DFT results

Compound	Space group	Case	Functional	Remark	Result	measured
magnesium hafnium zirconium nitride (Mg$_3$HfZr$_2$N$_6$)	C2/m, monoclinic	-	DFT-r2SCAN	-	average nearest-neighbor distance around Zr (CN = 6) 2.220 Å	-
AgCNS	Cm	-	DFT-HSE06	-	highest zone-center phonon frequency of the computed cell 2264 1/cm	-
Ag2LiAsTeSe3	P1	-	DFT-HSE06	-	harmonic mean of the directional hole effective masses 0.319 m0; mixing energy relative to Ag$_2$LiAsSe$_4$ and Ag$_2$LiAsTe$_4$ in the I-4 structure 2.137 meV atom⁻¹	-
scheelite-type HfGeO$_4$	-	uniaxial strain ε = -1.2% along [100]	DFT-PBEsol	-	lowest q = 0 optical phonon frequency ν$_{opt}$ (minus sign if imaginary) 139.4 1/cm; orientationally averaged electronic relative permittivity ε$_r$,∞ 4.746; static refractive index n(0) averaged over directions 2.179	-
InGa4N4Sb	Cm	-	DFT-r2SCAN	-	formation enthalpy -0.2 eV atom⁻¹	-
HgZn$_7$S$_6$Te$_2$	P3m1, trigonal	-	PET-OMat-S+D3(BJ) (machine-learned potential)	-	volume per atom 22 Å3/atom	-
ZrGe$_2$O$_6$	P-31m, trigonal	strained +4.5% in shear between [11-20] and [0001]	DFT-PBEsol	-	elastic strain energy 9.669 meV atom⁻¹; shear component of the stress tensor 6.597 GPa	-
WZ AlAs	-	-	HSE03	-	volume per atom 23 Å3/atom	AlAs (F-43m): volume 22.67 Å³/atom (diffraction)
Al$_4$BAs$_5$	R3m, rhombohedral	in the unit cell of Al$_4$BP$_5$	DFT-HSE06	-	calculated minimum direct band gap 1.505 eV	-
TlInZnSiTe$_4$	I222, orthorhombic	-	DFT-HSE06	without LO-TO splitting	top zone-centre optical mode 357 1/cm	-
Ga5Sb3Se3	Pmm2	-	DFT-PBEsol	-	formation enthalpy -0.3 eV atom⁻¹	-
CaNb2O6	C2/m	-	PBEsol+DMFT	-	calculated bandgap 4.8 eV	-
CaNi2Ga	P63/mmc	-	DFT-PBEsol	-	density of states within about 0.2 eV of the Fermi energy 0.600 states/eV per atom; Voigt–Reuss–Hill shear modulus 33.15 GPa; Young's modulus (Voigt–Reuss–Hill average) 86.16 GPa; second-order elastic constant C$_{11}$ 177.3 GPa; second-order elastic constant C$_{12}$ 82.68 GPa; second-order elastic constant C$_{13}$ 22.67 GPa	-
magnesium cadmium zinc telluride (Mg$_2$CdZnTe$_4$)	P-4m2, tetragonal	at a pressure of 1.5 GPa	rMS-RPBEl	-	volume per atom 32 Å3/atom	-
InAl$_2$As$_2$Sb	Pm, monoclinic	-	DFT-HSE06	-	calculated bandgap 0.9 eV	-
indium gallium selenide (In$_2$GaSe$_3$)	C2/m, monoclinic	-	r2SCAN+D3(BJ)	-	harmonic mean of the directional hole effective masses 0.439 m0; highest zone-center phonon frequency of the computed cell 267.1 1/cm; mixing energy relative to GaSe and InSe in the C2/m structure 5.395 meV atom⁻¹	-